Calculated properties

compound	symmetry	theory	enthalpy of formation [eV/atom]	experimental value
Bi2InS4	Pbam, no. 55	r²SCAN+rVV10	-0.4	-
Al2GeTe	I-42d, no. 122	r²SCAN+rVV10	-0.2	-
La4NiSi5O18	Pm	DFT (r2SCAN)	-3.0	-
CdCo2O4	Fd-3m	r²SCAN+rVV10	-1.4	-
Mg3Nb6O11	P-3m1	DFT (r2SCAN)	-2.7	-
Hf2MoTl	Fm-3m, no. 225	DFT (r2SCAN)	0.0	-
Ba2YAg5S6	C2/m, no. 12	DFT (r2SCAN)	-1.2	-
Ba3Cd9In2	Immm, no. 71	DFT (r2SCAN)	-0.3	-
Pt3CuZn4	I4/mmm, no. 139	DFT (r2SCAN)	-0.5	-
Bi3InO7	C2221, no. 20	hybrid DFT (HSE06)	-1.0	-
CaV2O6	C2/m, no. 12	DFT (r2SCAN)	-2.8	formation enthalpy = -2329 kJ/mol (298 K, Kubaschewski's thermochemical tables)
NdGa	Cmcm	r²SCAN+rVV10	-0.7	-
Ta2PtS7	C2/m	r²SCAN+D4	-0.9	-
K16Na16(TeSO2)(TeO3)15	P1	DFT (r2SCAN)	-1.6	-
ZrSnS3	Pnma, no. 62	DFT (r2SCAN)	-1.3	-
HgZnGe2As4	I-4, no. 82	r²SCAN+rVV10	-0.1	-
Ti2NbSi	P42/n	DFT (r2SCAN)	-0.5	-
Cd12Zn4Se15S	R3m, no. 160	r²SCAN+rVV10	-0.7	-
Mn5SiB2	I4/mcm, no. 140	r²SCAN+rVV10	-0.4	-
Ruddlesden–Popper Sr3Zr2O7	Cmc21, no. 36	hybrid DFT (HSE06)	-3.3	-
BaMg2Ge2	I4/mmm, no. 139	DFT (r2SCAN)	-0.6	-
orthorhombic GeS	Pnma, no. 62	rev-vdW-DF2	-0.3	formation enthalpy = -69 kJ/mol (298 K)
Cu3Mo2O10	P21/c, no. 14	DFT (r2SCAN)	-1.4	-
Ga2TeS2	I41md, no. 109	DFT (r2SCAN)	-0.7	-
Ba2Cu3	Cmcm	DFT (r2SCAN)	0.0	-
Nb2OsB2	P4/mnc, no. 128	DFT (r2SCAN)	-0.7	-
Ba2Ni2Si	R-3m, no. 166	r²SCAN+rVV10	-0.3	-
GaBi	P4/nmm, no. 129	r²SCAN+rVV10	0.1	-
InO	I4/mmm, no. 139	hybrid DFT (HSE06)	-1.4	-
wolframite-type MnMoO4	P2/c	hybrid DFT (HSE06)	-2.0	MnMoO4 (monoclinic, C2/m): formation enthalpy = -2.0584 eV/atom (298 K)
Nb3B3C	Cmcm, no. 63	DFT (r2SCAN)	-0.8	-
plattnerite (PbO2)	-	r²SCAN+U+rVV10	-1.1	formation enthalpy = -66.12 kcal/mol (β, 298 K)